Computed values

tetragonal Li3AsTe4 [I-42m, tetragonal] | PET-OMAD-S (machine-learned potential) | V/N: 29.5 Å^3/atom
monoclinic W3GeSi5 [Cm, monoclinic], under biaxial strain of -2% in the (010) plane | DFT-PBEsol | V/N: 13.2 Å^3/atom
orthorhombic AuIn2Sb2 [Aea2, orthorhombic] | MACE-MPA-0 (machine-learned potential) | V/N: 26.2 Å^3/atom
monoclinic MgZnHfSe4 [C2/m, monoclinic] | DFT-PBE | V/N: 24.2 Å^3/atom
tetragonal Ni2CoPtAl4 [P4/mmm, tetragonal] | MACE-MPA-0 (machine-learned potential) | V/N: 12.5 Å^3/atom
hexagonal NbReS2Se2 [P-6m2, hexagonal] | rev-vdW-DF2 | V/N: 19.8 Å^3/atom
cubic Al4As3N [P-43m, cubic] | SevenNet-l3i5 (machine-learned potential) | V/N: 19.5 Å^3/atom
rhombohedral Ti3HfCN3 [R3m, rhombohedral], under biaxial strain of +1% in the (0001) plane | DFT-PBE | V/N: 10.5 Å^3/atom
monoclinic In5P2AsSb2 [Cm, monoclinic] | PET-OMAD-S (machine-learned potential) | V/N: 29.3 Å^3/atom
monoclinic TiV3O8 [P2/m, monoclinic] | DFT-r2SCAN | V/N: 10.0 Å^3/atom
Sn7SSe3Te3 [Cm] | DFT-r2SCAN | V/N: 29.8 Å^3/atom
cubic BaSnO3 | SevenNet-0 (machine-learned potential) | V/N: 14.7 Å^3/atom; vs lab value: volume = 13.87 Å³/atom (diffraction)
trigonal MoSeTe [P-3m1, trigonal], under biaxial strain of +2% in the (0001) plane | PBE+D3(BJ) | V/N: 22.6 Å^3/atom
orthorhombic Cu7Co [Pmmm, orthorhombic] | DFT-PBE | V/N: 11.8 Å^3/atom
monoclinic TaTi3Si3Ge [Pm, monoclinic] | PET-OMat-S (machine-learned potential) | V/N: 15.3 Å^3/atom
GaBSb2 [R3m] | DFT (LDA) | V/N: 22.4 Å^3/atom